CaBi3O6 in R-3
functional: r2SCAN with spin–orbit coupling
remark: The undoped crystal's own electrons and holes change the coefficient by 10 μV/K or more up to 10²¹ per cm³ at 300 K, up to 10²¹ at 600 K and up to 10²¹ at 900 K, and the second set's often at heavier doping and lower temperature too. Those values hang on the overlap, and on giving electrons and holes the same relaxation time. r2SCAN can close a real gap. HSE06 gives these bands no gap
intrinsic a-axis conductivity normalised by the relaxation time τ at 300 K: 21 ×10¹⁸ per Ω m s
intrinsic a-axis conductivity normalised by the relaxation time τ at 600 K: 21 ×10¹⁸ per Ω m s
intrinsic a-axis conductivity normalised by the relaxation time τ at 900 K: 20 ×10¹⁸ per Ω m s
intrinsic c-axis conductivity normalised by the relaxation time τ at 300 K: 400 ×10¹⁸ per Ω m s
intrinsic c-axis conductivity normalised by the relaxation time τ at 600 K: 390 ×10¹⁸ per Ω m s
intrinsic c-axis conductivity normalised by the relaxation time τ at 900 K: 370 ×10¹⁸ per Ω m s

fergusonite NbCeO₄
functional: r2SCAN+U and HSE06
static dielectric constant: 27.7
measured: static permittivity 19.15 (polycrystal, microwave measurement at 8.4 GHz)

titanium vanadium oxide TiV₂O₆ in Cm, 300 K
functional: r2SCAN+U
phonon thermal conductivity: 8.9 W/(m·K)
lattice thermal conductivity κ_l in the absence of isotopic disorder: 8.9 W/(m·K)
lattice thermal conductivity κ_L for 100 nm grains: 5.2 W/(m·K)
phonon thermal diffusivity D_ph: 3.2 mm²/s
volumetric heat capacity at constant volume: 2.75 MJ/(m³ K)
heat-capacity-weighted mean anharmonic linewidth relative to frequency (%): 2.4

PdSO4 in P42/m
functional: DFT (r2SCAN)
mean on-site force constant Φ_ii of Pd: 331 N/m
mean on-site force constant Φ_ii of S: 1120 N/m
mean on-site force constant Φ_ii of O: 374 N/m